compound & symmetry & system & theory & remark & result & experiment \\
\hline
rock-salt TeYb & - & - & revPBE+D3 & the same as its TO mode, since it is a metal in this method & zone-centre longitudinal optic mode frequency 131 cm⁻¹ & zone-centre LO phonon 145 cm⁻¹ (IR) \\
zinc-blende InSb & F-43m & - & rVV10 & - & ΔH$_f$ -0.08 eV per atom & formation enthalpy -7.44 kcal/mol, or -0.161 eV/atom (298 K) \\
zircon-type O$_4$PTb & - & - & r²SCAN & - & optical dielectric constant 3.13 & - \\
rhombohedral Bi2Te3 & R-3m & - & LDA & - & calculated VBM–CBM gap 0.16 eV & band gap 0.13 eV (rhombohedral tetradymite, earlier experiments) \\
AlSb & - & after r2SCAN+rVV10 structural relaxation & HLE17 & - & calculated E$_g$ (direct) 1.68 eV & smallest direct gap 2.39 eV (zincblende, at zone centre, extrapolated to 0 K) \\
ZrPd & Cmcm & - & RPBE & - & unit-cell parameter a 3.398 angstrom; unit-cell edge length b 10.491 angstrom; cell parameter along the c axis 4.415 angstrom & - \\
monoclinic AsISe & P2$_1$/c & - & optB88-vdW & - & ΔH$_f$ -0.17 eV per atom & - \\
iseite (Mn$_2$Mo$_3$O$_8$) & - & - & r²SCAN+U & - & ΔH$_f$ -1.96 eV per atom & - \\
gamma-CuI & F-43m & - & GGA-PBEsol & - & elastic modulus C$_{33}$ 62.3 GPa; elastic modulus C$_{44}$ 24.1 GPa; elastic modulus C$_{66}$ 24.1 GPa & C44 18.2 GPa (sphalerite) \\
brucite (H$_2$MgO$_2$) & - & - & HSE06+D3 & - & highest phonon frequency as q → 0 including the nonanalytic term 3924 cm⁻¹ & - \\
rhombohedral Ni$_3$S$_2$ & - & - & optB86b-vdW & - & longitudinal sound speed 5.94 km s⁻¹; v$_T$ 3.09 km s⁻¹; θ$_D$ 434 K & - \\
LiN3 & C2/m & - & PBEsol, at 300 K with vibrations, on the crystal relaxed again in that & - & V/N 11.3 Å3/atom & - \\
orthorhombic HfO$_3$Sr & Pnma & r2SCAN-optimized structure & QSGW & - & calculated E$_g$ (direct) 7.97 eV & HfO3Sr (Pnma): band gap 6.1 eV (film, spectroscopic ellipsometry) \\
B1 CTa & - & - & vdW-DF2 & - & V/N 11.8 Å3/atom & volume 11.04 Å³/atom (diffraction) \\
monoclinic F$_6$GdK$_3$ & P2$_1$/c & - & RPBE & - & net spin moment 0.70 Bohr magnetons per atom & - \\
Tl2SnS3 & C2/m & - & r²SCAN & - & energy required to separate the solid into free neutral atoms 3.20 eV per atom & - \\